At the GGA-PBE level, tetragonal ZrPdAuIn (No. 99) (at the lattice parameters of ZrNiAuIn) shows a DOS within ~0.2 eV of E_F of 0.549 states/eV per atom and a Fermi velocity averaged over the Fermi surface of 4.515 10⁵ m/s.
According to PBE0@PBE, Ca3PbF8 (Pm-3m) has a calculated minimum direct energy gap of 7.849 eV.
At the r²SCAN level, rhombohedral B13N2 (at 8 GPa) shows a volume strain ε_V of -2.990 %.
According to r2SCAN+rVV10, tetragonal Ba2FeMoSe6 (No. 87) has a DOS within ~0.2 eV of E_F of 0.794 states/eV per atom, a spin polarization P close to the Fermi level of 2.79 % and a highest spin magnetic moment among all atomic sites of 3.157 μB.
At the GGA-PBEsol level, monoclinic Zr4Co2In5 (No. 10) (-1.5% equibiaxial strain in (001)) shows a V/N of 19.3 Å³/atom.
At the PET-OMat-S (machine-learned potential) level, tetragonal ordered Ga0.875Al0.125P (No. 115) (remark: without LO-TO splitting) shows a highest phonon wavenumber at q = 0 (without LO–TO splitting) of 451 1/cm.
At the GGA-PBEsol level, zinc-blende ZnTe shows a K_0 of 51 GPa. Experiment gives it a bulk modulus of 51 GPa (cubic ZnS type, mean cation polyhedral modulus, equals crystal's by symmetry).
According to PET-OMat-S (machine-learned potential), NaLiMn4S8 (F-43m) (-0.5% biaxial strain in the (110) plane) has an E_strain of 0.160 meV per atom and a mean in-plane normal stress in the tension-positive convention of -0.246 GPa.
At the mBJ level, cubic LiBaLaTeO6 (No. 216) (at 4 GPa) (remark: doubtful) shows a hole effective mass m_h* harmonically averaged over directions of 1.553 m₀.
At the r²SCAN level, ThSbTe (P4/nmm) (+1% biaxial strain in the (001) plane) shows a unit-cell parameter a of 4.494 Å, a unit-cell parameter c of 9.098 Å, a ρ_calc of 8.699 g/cm3, an average nearest-neighbor distance of 3.261 Å, a smallest first-neighbour distance of tellurium of 3.325 Å and a longest center-to-vertex distance in the Te coordination polyhedron of 3.346 Å.
At the GGA-PBEsol level, trigonal ordered In0.5Ga0.5N (No. 156) (+0.5% equibiaxial strain in (10-10)) shows a calculated bandgap energy of 0.22 eV. In experiments on In0.5Ga0.5N (alloy, wurtzite, P63mc), the band gap is 1.75 eV (film, 295 K, optical absorption).
According to GW (G0W0@PBE), orthorhombic InAlAsSb (No. 25) (+2.4% [001] uniaxial strain) has a calculated bandgap energy of 0.52 eV.
According to DFT-LDA, hexagonal GaP has a ρ_calc of 4.258 g/cm3, an average nearest-neighbor distance of 2.334 Å, a unit-cell parameter a of 3.802 Å, a unit-cell parameter c of 6.272 Å and an average nearest-neighbor distance at the 4-coordinate P site of 2.336 Å. In experiments on GaP (P63mc), a = 3.839, c = 6.34 Å (nanostructure, powder X-ray diffraction). In experiments on GaP (cubic -43m, F-43m), the density is 4130 kg/m³.
According to PET-MAD-S 1.6 (machine-learned potential), tetragonal Rb2Sn2H5Br (No. 123) has a V/N of 21.8 Å³/atom.
At the GGA-PBE level, tetragonal Cd2MgSSe2 (No. 119) (remark: without LO-TO splitting) shows a highest phonon wavenumber at q = 0 (without LO–TO splitting) of 296 1/cm.
According to r²SCAN, tetragonal K2PbBr6 (No. 128) has a calculated bandgap energy of 0.95 eV.
At the GGA-PBEsol level, trigonal Ga3As2Sb (No. 156) shows a formation enthalpy of -0.22 eV atom⁻¹.
At the DFT-LDA level, trigonal In2GaSb3 (No. 156) (remark: doubtful: it includes the strain energy of another functional's geometry) shows a formation enthalpy of -0.08 eV atom⁻¹.
According to PBE+D3(BJ), rhombohedral BiSbSe3 (No. 160) (remark: without LO-TO splitting) has a highest phonon wavenumber at q = 0 (without LO–TO splitting) of 194 1/cm.
According to GGA-PBEsol, monoclinic ordered Sc0.5In0.5N (No. 12) (-1.5% equibiaxial strain in (001)) has a unit-cell parameter a of 10.53 Å, a b of 3.184 Å, a unit-cell parameter c of 5.628 Å, a ρ_calc of 6.685 g/cm3, an average nearest-neighbor distance of 2.227 Å and a smallest first-neighbour distance of scandium of 2.196 Å.
According to GGA-PBEsol, tetragonal CoCuAl2 (No. 123) (at 8 GPa) has a DOS within ~0.2 eV of E_F of 0.494 states/eV per atom, a Fermi velocity averaged over the Fermi surface of 4.500 10⁵ m/s, a spin polarization P close to the Fermi level of 4.15 % and a highest spin magnetic moment among all atomic sites of 0.167 μB.
At the r²SCAN level, geikielite (MgTiO3) (R-3) shows a G_Hill of 95.19 GPa, a Young's modulus E in the Hill approximation of 242.6 GPa, a C11 of 345.0 GPa, a C12 of 145.5 GPa and a C13 of 91.33 GPa.
At the HSE06@PBE level, monoclinic ordered Sn0.5Si0.5O2 (No. 5) (-1.2% equibiaxial strain in (010)) shows a calculated minimum direct energy gap of 4.202 eV.
At the PBE+D3(BJ) level, monoclinic AsPN2Br4 (No. 8) shows a hole effective mass m_h* harmonically averaged over directions of 1.885 m₀.
According to HSE, a two-dimensional crystal of FeCl3 (remark: not the ground state) has an electron affinity χ of 5.87 eV.
At the GGA-PBE level, ZnMn2Te4 (Fd-3m) (+1.6% biaxial strain in the (110) plane, other dimensions held) shows an average nearest-neighbor distance of 2.729 Å, a smallest first-neighbour distance of manganese of 2.795 Å and a longest center-to-vertex distance in the Mn coordination polyhedron of 2.808 Å.
According to DFT-LDA, trigonal MgCdPI (No. 156) has a G_Hill of 8.32 GPa, a Young's modulus E in the Hill approximation of 22.92 GPa, a C11 of 76.31 GPa, a C12 of 41.14 GPa and a C13 of 11.22 GPa.
According to GGA-PBEsol, monoclinic Li2TaO2 (No. 12) has a calculated bandgap energy of 0.00 eV.
According to GGA-PBEsol, hexagonal Hg3AsSe4I (No. 186) (at 1.5 GPa) has a V/N of 26.9 Å³/atom.
According to GGA-PBEsol, triclinic In3As2Sb (No. 1) (+2.25% equibiaxial strain in (010)) (remark: doubtful: it relaxed to a cell whose proportions differ from the given one's by over 8%) has a calculated bandgap energy of 0.00 eV.
According to GGA-PBEsol, GaB3As2Sb2 (P3m1) (at 4 GPa) has a volume strain ε_V of -3.722 %.
At the DFT-LDA level, rock-salt SnSe (No. 225) shows a V/N of 25.7 Å³/atom. Experiment gives it a volume of 27.27 Å³/atom (diffraction).